First-principles data

crystal & symmetry & system & observed & functional & theoretical band gap [eV] \\
\hline
Ti4Pt4Sn3Si & Pmm2 & on the lattice of Ti4Pt4Ge3Si & - & WC & 0.89 \\
ordered Hf$_{0.5}$Ti$_{0.5}$GeO$_4$ & Cmm2 & with the lattice vectors of HfSnGe$_2$O$_8$ & - & HSE06 & 3.40 \\
Al$_2$GaN$_3$ & Cmc2$_1$ & - & Al2GaN3 (alloy, P63mc): band gap 4.87 eV (film, optical transmittance and reflectance) & HSE06 & 4.80 \\
InGaAl3P5 & Imm2 & - & - & DD-r2SCANH & 2.43 \\
chalcopyrite CuAlS2 & I-42d & +1.5% biaxial strain in the (110) plane & unstrained CuAlS2 (chalcopyrite, I-42d): band gap 3.5 eV (direct) & GLLB-SC & 3.70 \\
AuCu$_2$Ir & R3m & with the lattice vectors of NiAuCu$_2$ & - & HSE06 & 0.00 \\
SrO2 & Immm & - & - & DD-r2SCANH & 5.95 \\
CdCu$_2$SSe$_3$Sn & Cm & - & - & LDA & 0.00 \\
orthorhombic CuO$_2$Sr & - & P = 2.5 GPa & CuO2Sr (Cmcm) at ambient pressure: band gap 1.42 eV (single crystal, 300 K, polarized absorption) & r²SCAN & 0.00 \\
wurtzite beryllium sulfide & P6$_3$mc & - & BeS (F-43m): band gap 5.5 eV & rev-vdW-DF2 & 3.63 \\
Au$_2$SrZn & R$\bar{3}$m & with the lattice vectors of SrRh$_2$Zn & - & HSE03+SOC & 0.00 \\
orthorhombic magnesium silicon nitride & Pna2$_1$ & - & band gap 5.6 eV (X-ray emission and absorption) & M06-SX & 5.93 \\